DFT results

## YFe [Cmcm], (010) surface
r2SCAN results
work function φ: 3.10 eV

## Fe3CoGa [R-3m], (11-20) surface
r2SCAN results
work function φ: 4.67 eV

## CaPtCu [Imma], (211) facet
r²SCAN+rVV10 results
work function φ: 3.40 eV

## TaNi2Ru [Cmcm], (010) surface
r2SCAN results
work function φ: 5.02 eV

## Zr2Al [I4/mcm], (201) facet
r2SCAN results
work function φ: 3.69 eV

## Ca3Ag3Ga8 [Immm], (112) surface
r2SCAN results
work function φ: 3.64 eV

## Sr2CuN2 [I4/mmm], (211) facet
r2SCAN results
work function φ: 2.38 eV

## ZrTi2 [P6/mmm], (10-12) surface
r²SCAN+rVV10 results
work function φ: 3.71 eV

## ScNbB3 [Cmcm], (111) surface
r2SCAN results
work function φ: 3.85 eV

## YPdCu [Pmma], (111) facet
r2SCAN results
work function φ: 3.58 eV

## HfTi2N2 [Immm], (011) facet
r2SCAN results
work function φ: 3.67 eV

## HfSeI [P4_2/mmc], (110) facet
r2SCAN results
work function φ: 4.80 eV

## TiGaSi [Cmcm], (131) facet
r2SCAN results
work function φ: 4.19 eV

## HfTi3N2 [Amm2], (010) surface
r²SCAN+rVV10 results
work function φ: 3.70 eV

## C15 Laves phase CeIr2, (331) facet
PBEsol results
work function φ: 3.62 eV

## Y2GaP [Cmcm], (111) surface
r2SCAN results
work function φ: 3.56 eV

## La3Cu2Si3 [Cmcm], (170) facet
r2SCAN results
work function φ: 2.91 eV

## Ca3AuN [Pm-3m], (211) surface
r²SCAN+rVV10 results
work function φ: 2.57 eV

## Th2Ge [I4/mcm], (211) facet
r²SCAN+rVV10 results
work function φ: 3.54 eV

## Fe3Pt4Ga [Pmmm], (112) facet
r2SCAN results
work function φ: 4.77 eV

## WAlSi [P3212], (11-20) surface
LDA results
work function φ: 4.67 eV

## Ru4Ir3 [R-3m], (10-11) facet
r2SCAN results
work function φ: 5.05 eV

## Ti4CN2 [Cmcm], (130) facet
r²SCAN+rVV10 results
work function φ: 3.46 eV

## Ba2Ti2O5 [P4/mmm], (101) facet
r2SCAN results
work function φ: 2.42 eV

## Y2Cu2Zn [Immm], (011) facet
r²SCAN+rVV10 results
work function φ: 2.99 eV

## NiAl2 [I4/mmm], (114) facet, spin-paired calculation
r2SCAN results
work function φ: 4.64 eV

## Ac2InTe [Fm-3m], (111) facet
r2SCAN results
work function φ: 3.28 eV

## ScAu4 [I4/m], (301) facet
r2SCAN results
work function φ: 4.29 eV

## PrMg2Ni7Al2 [R-3m], (01-12) surface, no spin
r2SCAN results
work function φ: 4.34 eV

## BaGdO2 [R-3m], (0001) facet
r²SCAN+rVV10 results
work function φ: 2.91 eV

## TiAl3-type NbGa3, (101) facet
r2SCAN results
work function φ: 4.44 eV

## A15 Nb, (211) facet
r2SCAN results
work function φ: 3.90 eV
expt.: Nb (Im-3m): work function = 4.45 eV ((211) face)